We ran SevenNet-l3i5 (machine-learned potential) on YGa3O6 (R3) and found that its mixing energy relative to Y₂O₃ and Ga₂O₃ in the R3̄c structure is 38.87 meV atom⁻¹. When trigonal Hf₂S₆Zr (No. 162) is calculated with HSE06@PBE, the calculated electronic band gap is 1.71 eV. When a slab cut parallel to the (110) plane of AlAs (aluminum arsenide) (thickness ~14 Å, N replacing the outermost As atoms) is calculated with revTPSS, the valence band maximum below the vacuum level is 4.65 eV. We ran MACE-MPA-0+D3(BJ) (machine-learned potential) on GaAlP2 (Pmn21) and found that its ΔEf is -0.49 eV per atom. We ran MS2 on a sheet of r-BN (R3m) (5 layers) (remark: doubtful) and found that its valence band maximum below the vacuum level is 5.44 eV. When the (10-10) surface of NiPt (R-3m) (3.9 Å film) is calculated with PBE, the avg. NN distance rNN is 2.504 Å, the separation of the film's two opposite outermost atomic planes is 2.532 Å and the separation of the closest pair of atoms is 2.441 Å. When a neutral vacant Sb site in half-Heusler NiSbSc (No. 216) (supercell of 48 atoms) is calculated with r2SCAN+rVV10, the calculated largest spacing between adjacent energy levels near the Fermi level is 0.212 eV and the calculated energy gap between occupied and unoccupied states is 0.000 eV. Experimentally, undoped NiSbSc (F-43m) has a band gap of 0.38 eV (Arrhenius fit of resistivity). When a neutral Ni-on-S antisite (next to 3 Ni) in PtNiS2 (R3m) (28-atom cell) is calculated with rev-vdW-DF2, the average DOS within approximately ±0.4 eV of the Fermi level is 0.598 states/eV per atom. When a (112̄0)-oriented CuPt-type AlInP₂ surface (4.0 Å thick film) is calculated with HSE06@PBE, the calculated min. direct gap is 2.905 eV. When In0.5Al0.5P (zincblende random alloy, F-43m) is measured, the smallest direct gap is 2.6 eV (film, low-temperature optical absorption). We ran RPBE on a (112̄0)-oriented rhombohedral SSeZn₂ surface (No. 160) (5.8 Å thick film) and found that its calculated min. direct gap is 2.406 eV. We ran PBEsol on MgTiB4 (P6/mmm) and found that its average DOS within approximately ±0.2 eV of the Fermi level is 0.137 states/eV per atom. When a (110)-oriented tetragonal FeRu surface (No. 123) (7.3 Å thick film) is calculated with RPBE (remark: doubtful: it includes the strain energy of another functional's geometry), the surface formation energy is 2.65 J/m². We ran PBEsol on TaWCN (Cm) and found that its cell volume per atom is 10.5 Å³/atom. When a neutral Cu vacancy (4-fold site) in covellite CuS (P63/mmc) (36-atom cell, Cu-rich) is calculated with LDA (remark: doubtful: it includes the strain energy of another functional's geometry), the formation energy E_f is 1.00 eV. When a (100) film of WP (about 8 Å thick, with Bi for the outermost P) is calculated with PBEsol, the avg. NN distance rNN is 2.533 Å, the vertical distance between the top and bottom atoms is 9.243 Å and the nearest-neighbour separation between a substitutional atom and the host film is 3.002 Å. We ran PBE on a (100)-oriented orthorhombic Al₂As₂GaN surface (No. 44) (5.7 Å thick film) and found that its valence band maximum below the vacuum level is 5.19 eV. When a sheet of InGaSe2 (P3m1) (3 layers) is calculated with PBE+D3(BJ) (remark: doubtful), the valence band maximum below the vacuum level is 5.30 eV. We ran rev-vdW-DF2 on an O substitutional on N in hexagonal MoN (molybdenum mononitride) (No. 194) (6.25% O doping) and found that its average DOS within approximately ±0.4 eV of the Fermi level is 0.471 states/eV per atom. When a P substitutional on C (next to 3 Si and 1 Ti) in rhombohedral C₂SiTi (No. 160) (7.14% P doping) is calculated with r²SCAN, the a-axis length is 3.222 Å, the lattice parameter c is 16.26 Å, the ⟨d⟩ from the doped site to its 4 NNs is 2.283 Å and the ΔV_atom/V_atom is 3.949 %. When a neutral vacant Se site in tetragonal Mg₃S₂Se (No. 119) (supercell size: 30 atoms, reference: pure elements) is calculated with LDA (remark: doubtful: it includes the strain energy of another functional's geometry), the formation energy E_f is 3.96 eV. We ran r²SCAN on a Co substitutional on Si (next to 4 Si) in tetragonal GeSi₃ (No. 115) (1/24 substitution) (remark: doubtful) and found that its net magnetic moment of the simulation cell (spin only) is 1 Bohr magnetons and its largest on-site spin moment is 0.900 Bohr magnetons. We ran r²SCAN on a neutral vacant Pt site in cubic BaPPt (No. 198) (supercell of 24 atoms) and found that its average DOS within approximately ±0.4 eV of the Fermi level is 0.374 states/eV per atom. When a neutral Al vacancy in Ti6AlTlN2 (Fm-3m) (40-atom cell, from the pure elements) is calculated with LDA (remark: doubtful: it includes the strain energy of another functional's geometry), the formation energy E_f is 3.04 eV. We ran PBE on the (10-11) surface of ilmenite-type ZnSnO3 (R-3) (8.9 Å film) and found that its electron affinity χ is 5.57 eV. We ran PBE+D3(BJ) on a neutral B vacancy in AlBNP (P3m1) (36-atom cell) (remark: doubtful) and found that its net magnetic moment of the simulation cell (spin only) is 0.262 Bohr magnetons and its largest on-site spin moment is 0.013 Bohr magnetons. We ran SevenNet-0 (machine-learned potential) on a (100)-oriented orthorhombic GePd₂Si surface (No. 31) (5.2 Å thick film) and found that its surface formation energy is 0.81 J/m². When trigonal MoN₂Ti (No. 164) is calculated with PET-OMAD-S (machine-learned potential), the cell volume per atom is 9.6 Å³/atom. When tetragonal AlInN₂ (No. 123) is calculated with PBEsol, the cell volume per atom is 10.7 Å³/atom. When the (311) face of cubic Sr (strontium) (No. 229) (6.5 Å thick film) is calculated with AM05, the WF is 0.97 eV. Measurements on Sr (Fm-3m) find a work function of 2.6 eV (value at 0 K). We ran PBEsol on neutral interstitial N in fcc iridium (supercell of 27 atoms) and found that its average DOS within approximately ±0.4 eV of the Fermi level is 0.898 states/eV per atom. We ran PET-OMat-S (machine-learned potential) on a (100)-oriented monoclinic CoGeIrSi surface (No. 4) (9.3 Å thick film) and found that its surface formation energy is 1.39 J/m². When neutral interstitial H in tetragonal BaCa₈Sr (No. 83) (supercell of 30 atoms) is calculated with PBEsol, the average DOS within approximately ±0.4 eV of the Fermi level is 1.228 states/eV per atom.